## GaTe, sheet
HSE06@PBE results
theoretical direct gap E_g,dir: 2.725 eV

## SrBiO2Cl [Cmcm]
DFT (PBEsol) results
theoretical direct gap E_g,dir: 3.475 eV
lab value: band gap 3.5 eV (powder)

## Ga3 In1 Se4 [Cm, No. 8], biaxial ε_∥ = +1.6%, (100) plane
HSE06@PBE results
theoretical direct gap E_g,dir: 1.019 eV

## sphalerite ZnTe
DFT (PBEsol) results
theoretical direct gap E_g,dir: 0.982 eV
lab value: band gap 2.3 eV (zincblende)

## hexagonal Na3Bi [P63/mmc, No. 194]
HSE06 hybrid DFT results
theoretical direct gap E_g,dir: 0.256 eV
lab value: Na3Bi (6-layer polytype, P63/mmc): band gap 0.07 eV (film, 3 layers, 4.5 K, scanning tunnelling spectroscopy)

## h-BN [P63/mmc], -1% uniaxial strain along [1-100]
GW (G0W0 from PBE) results
theoretical direct gap E_g,dir: 5.153 eV
lab value: BN (hexagonal (h-BN), P63/mmc): smallest direct gap 6.4 eV (film, 300 K, photocurrent spectroscopy)

## BaSe3 [P-421m], +2.25% biaxial strain in the (001) plane, other dimensions held
HSE06@PBE results
theoretical direct gap E_g,dir: 1.877 eV
lab value: unstrained BaSe3 (P-421m): smallest direct gap 1.7 eV (powder, optical absorption edge)

## 1T-HfSe2
GW (G0W0 from PBE) results
theoretical direct gap E_g,dir: 2.118 eV
lab value: smallest direct gap 2.02 eV (1T, reflectivity)

## zinc-blende AlP [F-43m]
GW (G0W0 from PBE) results
theoretical direct gap E_g,dir: 4.111 eV
lab value: smallest direct gap 3.55 eV (300 K)

## Al3 As1 Ga2 Sb4 [Imm2, No. 44]
rSCAN results
theoretical direct gap E_g,dir: 0.810 eV

## Al1 N3 Sc1 Y1 [Amm2, No. 38], external pressure of 4 GPa
PBE0 results
theoretical direct gap E_g,dir: 2.266 eV

## wurtzite GaP [P63mc]
GW (G0W0 from PBE) results
theoretical direct gap E_g,dir: 2.038 eV
lab value: GaP (P63mc): band gap 2.19 eV (nanostructure, film, 10 K, photoluminescence excitation)

## Ca2 O6 Si1 Ti1 [Fm-3m, No. 225], biaxial ε_∥ = +3%, (001) plane
DFT (PBEsol) results
theoretical direct gap E_g,dir: 2.275 eV

## Ca2 F12 Ta1 Y1 [C222, No. 21], with the lattice vectors of Sr2YTaF12
PBE0@PBE results
theoretical direct gap E_g,dir: 8.012 eV

## Cu1 Ge1 In1 Se4 [I-4, No. 82], biaxial ε_∥ = +1%, (001) plane
GLLB-SC results
theoretical direct gap E_g,dir: 1.766 eV

## wurtzite GeC
HSE06 hybrid DFT results
theoretical direct gap E_g,dir: 3.997 eV

## O4 Ta1 Y1 [P-4m2, No. 115]
PBE0@PBE results
theoretical direct gap E_g,dir: 5.348 eV
lab value: O4 Ta1 Y1 (C2/c): band gap 5.0 eV (transmittance)

## Ga3 In5 Se5 Te3 [Cm, No. 8], under uniaxial strain of -2% in the [010] direction
PBE+D3(BJ) results
theoretical direct gap E_g,dir: 0.287 eV

## chalcopyrite CuAlSe2 [I-42d], +1.5% biaxial strain in the (001) plane
HSE06 hybrid DFT results
theoretical direct gap E_g,dir: 2.195 eV
lab value: unstrained CuAlSe2 (chalcopyrite, I-42d): band gap 2.7 eV (298 K)

## In3GaSe2S2 [P3m1]
GW (G0W0 from PBE) results
theoretical direct gap E_g,dir: 1.083 eV

## Hf2 O8 Si1 Zr1 [P-4m2, No. 115], external pressure of 1.5 GPa
AM05+U results
theoretical direct gap E_g,dir: 1.940 eV

## O6 Pb1 Sr1 Ti2 [P4/mmm, No. 123], biaxial ε_∥ = +2%, (001) plane
DFT-LDA results
theoretical direct gap E_g,dir: 1.917 eV

## MgCdTe2 [R3m], +1.5% biaxial strain in the (0001) plane
DFT-LDA results
theoretical direct gap E_g,dir: 1.104 eV

## Ge1 Si11 [Cm, No. 8], -2.4% equibiaxial strain in (001), other strain components zero
GFN1-xTB (tight binding) results
theoretical direct gap E_g,dir: 0.610 eV